Calculated properties

crystal & space group & theory & volume [Å³ per atom] & expt. \\
\hline
hexagonal Ge$_{8}$Sb$_{2}$Te$_{11}$ & - & r2SCAN+rVV10 & 27.9 & - \\
InF$_{3}$ & R$\bar{3}$c, #167 & r2SCAN+rVV10 & 14.0 & volume = 15.19 Å³/atom (diffraction) \\
ZrOSe & P4/nmm, #129 & optB86b-vdW & 14.9 & - \\
KCuSc$_{2}$Te$_{4}$ & P2/m, #10 & r2SCAN+rVV10 & 28.4 & - \\